Computed values

Q: What does RPBE give for hcp Ir (P63/mmc) (remark: without LO-TO splitting)?
A: The top zone-centre optical mode is 189 cm-1.

Task: estimate the PET-OMat-S (machine-learned potential) result for SnGeSi2N4 (I-4) (remark: without LO-TO splitting).
Answer: top zone-centre optical mode 924 cm-1

Q: What does SevenNet-0 (machine-learned potential) give for BaPbZr2O6 (Pmm2) (remark: without LO-TO splitting)?
A: The top zone-centre optical mode is 750 cm-1.

Task: estimate the MACE-MPA-0 (machine-learned potential) result for NiSi3P4 (I-42m) (under an applied pressure of 4 GPa) (remark: without LO-TO splitting).
Answer: top zone-centre optical mode 430 cm-1

Q: What does SevenNet-l3i5 (machine-learned potential) give for TiCo2Al (P4/mmm) (remark: without LO-TO splitting)?
A: The top zone-centre optical mode is 294 cm-1.

Q: What does PBEsol give for CaIr2As2 (I4/mmm) (remark: without LO-TO splitting)?
A: The top zone-centre optical mode is 270 cm-1.

Q: What does PET-OMAD-S (machine-learned potential) give for W2CGe (R-3m) (remark: doubtful: it relaxed to a cell whose proportions differ from the given one's by over 8%; without LO-TO splitting)?
A: The top zone-centre optical mode is 704 cm-1.

Task: estimate the r2SCAN result for SnGeO4 (P2/c) ((100)-plane biaxial strain: -2.4%) (remark: without LO-TO splitting).
Answer: top zone-centre optical mode 815 cm-1

Q: What does PET-OMat-S (machine-learned potential) give for CsRbGe2Cl6 (P4/mmm) (remark: without LO-TO splitting)?
A: The top zone-centre optical mode is 220 cm-1.

Q: What does PET-OMat-S (machine-learned potential) give for Au4InSn (R3) (remark: without LO-TO splitting)?
A: The top zone-centre optical mode is 170 cm-1.

Q: What does PBE give for GaAlNP (P3m1) (uniaxial strain ∥ [11-20]: -3%) (remark: without LO-TO splitting)?
A: The top zone-centre optical mode is 649 cm-1.

Q: What does r2SCAN give for InCu7O4 (C2/m) ((001) in-plane biaxial strain of -3%, no out-of-plane cell relaxation) (remark: without LO-TO splitting)?
A: The top zone-centre optical mode is 703 cm-1.

Q: What does modified Tersoff (force field) give for hexagonal diamond Si (P63/mmc) (uniaxial strain ∥ [0001]: +1.6%) (remark: without LO-TO splitting)?
A: The top zone-centre optical mode is 613 cm-1.
In the lab, unstrained Si (4-layer polytype, P63/mmc) shows a highest zone-centre phonon of 516 cm⁻¹ (powder, Raman at room temperature).

Q: What does MACE-MPA-0 (machine-learned potential) give for PbSrHfSnO6 (Pmmm) (under an applied pressure of 3 GPa) (remark: without LO-TO splitting)?
A: The top zone-centre optical mode is 789 cm-1.

Task: estimate the r2SCAN result for MgInAlO4 (R3m) (remark: without LO-TO splitting).
Answer: top zone-centre optical mode 724 cm-1

Q: What does PBEsol give for Y2Sc4InN7 (I4mm) (remark: without LO-TO splitting)?
A: The top zone-centre optical mode is 641 cm-1.

Q: What does PBEsol give for Co2P (Fm-3m) (remark: without LO-TO splitting)?
A: The top zone-centre optical mode is 424 cm-1.

Q: What does PBE give for wurtzite AlAs (P63mc) (+3% biaxial strain in the (0001) plane) (remark: without LO-TO splitting)?
A: The top zone-centre optical mode is 338 cm-1.
Experimentally, unstrained AlAs (zinc blende, F-43m) has a highest zone-centre phonon of 363 cm⁻¹ (Raman).

Q: What does PBEsol give for HfSn3O8 (Pmmm) ((010)-plane biaxial strain: +4.5%) (remark: without LO-TO splitting)?
A: The top zone-centre optical mode is 722 cm-1.

Q: What does PET-OMat-S (machine-learned potential) give for Ni3Si (Pm-3m) (remark: without LO-TO splitting)?
A: The top zone-centre optical mode is 319 cm-1.

Task: estimate the GFN1-xTB (tight binding) result for PbSi4Ge5 (I-4m2) (remark: without LO-TO splitting).
Answer: top zone-centre optical mode 317 cm-1

Task: estimate the r2SCAN result for SiO2 (P3121) (remark: without LO-TO splitting).
Answer: top zone-centre optical mode 1163 cm-1
In the lab, SiO2 (P3121) shows a highest zone-centre phonon of 1157 cm⁻¹ (1.5 K, infrared reflectivity fit).

Q: What does LDA give for Zn5S2SeTe2 (I-4m2) (remark: without LO-TO splitting)?
A: The top zone-centre optical mode is 324 cm-1.

Q: What does PBE give for InAlO3 (R3c) (using the GaAlO3 cell parameters) (remark: without LO-TO splitting)?
A: The top zone-centre optical mode is 783 cm-1.

Q: What does PET-OMat-S (machine-learned potential) give for Hf5SnN6 (C2/m) (remark: without LO-TO splitting)?
A: The top zone-centre optical mode is 511 cm-1.

Q: What does PBE give for Ta2SiGe (Pmmm) (remark: without LO-TO splitting)?
A: The top zone-centre optical mode is 340 cm-1.

Task: estimate the PBEsol result for GaAlAsSb (P3m1) (at 1.5 GPa) (remark: without LO-TO splitting).
Answer: top zone-centre optical mode 335 cm-1

Task: estimate the PBEsol result for Al2AsSb (Pmn21) (remark: without LO-TO splitting).
Answer: top zone-centre optical mode 359 cm-1

Task: estimate the LDA result for Heusler VFe2Al (remark: without LO-TO splitting).
Answer: top zone-centre optical mode 395 cm-1

Q: What does PBE+D3(BJ) give for CdZnO2 (Pmc21) (remark: without LO-TO splitting)?
A: The top zone-centre optical mode is 542 cm-1.

Q: What does PBE give for Ta2CuAl (Pmmm) (remark: without LO-TO splitting)?
A: The top zone-centre optical mode is 339 cm-1.

Task: estimate the PBE result for CoSn2 (I4/mcm) ((001)-plane biaxial strain: +3%) (remark: without LO-TO splitting).
Answer: top zone-centre optical mode 205 cm-1